Computed values

With HSEsol, we obtain for LiBaSb (space group P-6m2) a volume per atom of 30.9 A^3/atom. Experiment gives LiBaSb (P63/mmc) a volume of 31.22 Å³/atom (293 K, diffraction). With DFT-PBE, we obtain for Li2Ti2O5 (space group Ccc2) a magnetic moment of 0.00 μB per atom. With r²SCAN+U, we obtain for BaMoO3 (space group P2_1/m) a magnetic moment of 0.00 μB per atom. Calculations on Fe(OH)2F (space group C222_1) with DFT-r2SCAN yield a maximum magnetic moment on an individual atom of 3.79 μB, a saturation magnetization of 0.00 T and an energy gain of the FM state over the most stable alternative spin configuration of -194 meV per magnetic atom. Calculations on RbPtPb3 (space group P6_3/mmc) with r²SCAN+rVV10 yield a calculated electronic band gap of 0.00 eV. Calculations on PdSeS (space group Pca2_1) with r²SCAN+rVV10 yield an exfoliation energy of 26.4 meV/Å². With r²SCAN+rVV10, we obtain for Cs3Ag3Bi2 (space group I-43m) a crystallographic density Dx of 6.25 g/cm^3, an energy relative to competing phases of 166 meV atom⁻¹ and a cohesive energy (E_coh) of 2.30 eV per atom. With r²SCANh, we obtain for Ra2HgWO6 (space group Fm-3m) a calculated electronic band gap of 3.43 eV. Calculations on hexagonal Na3Bi (space group P6_3/mmc) with r²SCAN+rVV10 yield a crystallographic density Dx of 3.81 g/cm^3, an energy relative to competing phases of -127 meV atom⁻¹ and a cohesive energy (E_coh) of 1.98 eV per atom. In the lab, it shows a density of 3.7 g/cm³ (X-ray density). With DFT-r2SCAN, we obtain for SnNbS2 (space group P6_3/mmc) a formation enthalpy of -0.98 eV per atom. With r²SCAN+rVV10, we obtain for KAlBr4 (space group Pnna) a magnetic moment of 0.00 μB per atom. Calculations on Ti2Ta3Si3 (space group P6_3/mcm) with DFT-r2SCAN yield a calculated electronic band gap of 0.00 eV. With DFT-HSE06, we obtain for KZnP (space group P6_3/mmc) a formation enthalpy of -0.53 eV per atom. Calculations on DyB3O6 (space group C2/c) with r²SCAN+rVV10 (remark: 4f moments left out) yield a magnetic moment of 0.00 μB per atom. Calculations on Rb2LiTaO4 (space group Cmc2_1) with r²SCAN+rVV10 yield a volume per atom of 18.1 A^3/atom. With r²SCAN+rVV10, we obtain for CsCuO2 (space group Cmcm) a crystallographic density Dx of 4.44 g/cm^3, an energy relative to competing phases of -55 meV atom⁻¹ and a cohesive energy (E_coh) of 3.82 eV per atom. With DFT-PBE, we obtain for CsICl4 (space group I4/mcm) a volume per atom of 41.2 A^3/atom. Calculations on Fe2O3 (space group C2/m) with HSE06+D3 yield a formation enthalpy of -1.76 eV per atom. In experiments on Fe2O3 (haematite, R-3c), the formation enthalpy is -824.2 kJ/mol (298.15 K). Calculations on SrOsB (space group P4/mmm) with DFT-r2SCAN yield a volume per atom of 20.9 A^3/atom. With DFT-r2SCAN, we obtain for Pt5CuGa2 (space group I4/mmm) (NSP calculation) a shear modulus G of 88 GPa and a modulus of elasticity of 233 GPa. With r²SCAN+rVV10, we obtain for rock-salt CaTe a B0 of 42 GPa. In experiments on it, the bulk modulus is 42 GPa (NaCl type, mean cation polyhedral modulus, equals crystal's by symmetry). Calculations on Lu2CI2 (space group P-3m1) with r²SCAN with spin-orbit coupling yield a r2SCAN+SOC band gap of 0.38 eV. With DFT-r2SCAN, we obtain for Mg7Ag (space group Im-3m) a crystallographic density Dx of 2.74 g/cm^3, an energy relative to competing phases of 60 meV atom⁻¹, a cohesive energy (E_coh) of 1.86 eV per atom and a DOS at the Fermi level of 0.35 per eV per atom. Calculations on Li2WO4 (space group Fd-3m) with DFT-r2SCAN yield a crystallographic density Dx of 5.78 g/cm^3 and a cohesive energy (E_coh) of 5.62 eV per atom.